compound  symmetry  system  theory  remark  result  lab value
hexagonal germanium oxide  -  -  HSE06  -  calculated smallest direct gap 5.174 eV  band gap = 6.6 eV (hexagonal, quartz type)
Mg23Eu6B  Fm-3m  -  PBE+U  -  lattice constant a 14.73 Å  -
Ce2Ru3Pt3B4  P6/mmm  -  PBEsol  doubtful  density of states within about 0.4 eV of the Fermi level 0.969 states/eV per atom; spin polarisation near the Fermi level 21.02 %; largest spin moment on one atom 0.340 μB  -
BaMg2Pb2  P4/nmm  -  PBEsol  doubtful  density of states within about 0.2 eV of the Fermi level 0.235 states/eV per atom  -
TaSi6C5Ge2  R3m  -  rev-vdW-DF2  -  formation energy 0.12 eV per atom  -
HfCu3O4  P2/m  at 1.5 GPa  r²SCAN  -  volume 12.3 Å³ per atom  -
La4Se3  R-3m  -  PBE  -  volume 31.6 Å³ per atom  -
TiPdAgGa  F-43m  -  PBEsol  -  lattice constant a 6.244 Å; density 9.054 g/cm³; mean distance to the nearest neighbour 2.704 Å  -
TaMo  Cmmm  +1.2% shear strain between [100] and [010]  EAM (force field)  -  lowest optical phonon at the zone centre (negative if imaginary) 120.8 cm⁻¹  -
hcp magnesium metal  P6_3/mmc  -  PBE  -  density of states within about 0.2 eV of the Fermi level 0.403 states/eV per atom; mean Fermi velocity 9.828 10⁵ m/s  -
thallium metal (Tl)  Fm-3m  +3% shear strain between [001] and [110]  rSCAN  -  density of states within about 0.2 eV of the Fermi level 0.513 states/eV per atom; mean Fermi velocity 12.13 10⁵ m/s  -
NbMo3S8  Imm2  +0.5% biaxial strain in the (001) plane  GFN1-xTB (tight binding)  -  density of states within about 0.4 eV of the Fermi level 0.329 states/eV per atom  -
HfZr2TiO8  R3m  -  SevenNet-0 (machine-learned potential)  -  formation energy -3.24 eV per atom  -
Sn3SiO8  R-3  -  PW91  -  electron effective mass 0.16 electron masses  -
C54-titanium disilicide  -  +2.25% biaxial strain in the (001) plane, other dimensions held  PBE  -  density of states within about 0.2 eV of the Fermi level 0.379 states/eV per atom; mean in-plane stress, positive in tension 6.525 GPa  -
lead zirconium oxide (PbZrO3)  P4mm  -2.25% biaxial strain in the (001) plane  PBE  -  volume 14.9 Å³ per atom  unstrained PbZrO3 (Pbam): volume = 14.25 Å³/atom (300 K, diffraction)
L12 La3In  Pm-3m  -1% biaxial strain in the (110) plane  PBE  -  density of states within about 0.2 eV of the Fermi level 1.441 states/eV per atom; energy relative to the unstrained cell 1.342 meV/atom; mean in-plane stress, positive in tension -0.727 GPa  -
NaCaLaBr6  P312  -  PET-MAD-S 1.6 (machine-learned potential)  -  shear modulus (Hill average) 10.99 GPa; Young's modulus (Hill average) 28.52 GPa; elastic constant C11 35.82 GPa; elastic constant C12 17.66 GPa; elastic constant C13 17.75 GPa; elastic constant C33 33.76 GPa  -
TaNbS5  P2/m  -  PBEsol  -  volume 23.9 Å³ per atom  -
YSi2NbO8  I-4m2  -  PBEsol  doubtful  formation energy -3.02 eV per atom  -
silicon dioxide (SiO2)  P6_222  +1.5% biaxial strain in the (10-10) plane, other dimensions held  PBE  -  energy relative to the unstrained cell 5.912 meV/atom; mean in-plane stress, positive in tension 4.387 GPa  -
Sn2S3Se  P3m1  at 2 GPa  LDA  -  calculated band gap 0.40 eV  -
Ag2AuCl3  P-3m1  -  PBEsol  -  volume 20.2 Å³ per atom  -
In4GaBSb6  Cm  -  rSCAN  -  density of states within about 0.4 eV of the Fermi level 0.075 states/eV per atom  -
CoCu2  P-3m1  -  EAM (force field)  without LO-TO splitting  highest zone-center phonon 255 cm⁻¹  -
ZrSnS4  -  sheet  LDA  -  ionization energy 6.63 eV  -
Sr2PbTiO6  I4/m  -  PBEsol  doubtful  hole mass (harmonic mean over directions) 2.339 m_e  -
In4GaAlAs6  P3m1  +0.8% biaxial strain in the (0001) plane  PBE  doubtful: so small a gap may close between the k-points  calculated band gap 0.04 eV  -
Ga2AlP2Sb  I-4m2  -  PBE  -  volume 23.6 Å³ per atom  -
HfZrTi2O8  Pmm2  at 7.5 GPa  PBEsol  -  longest distance from Hf to its first shell of neighbours 2.008 Å; change in volume -3.704 %  -
Pb3ZrTi2O9  Pmm2  -2% biaxial strain in the (100) plane  r²SCAN  -  calculated band gap 2.43 eV  -
Ta3Cu  Pm-3m  -  EAM (force field)  without LO-TO splitting  highest zone-center phonon 199 cm⁻¹  -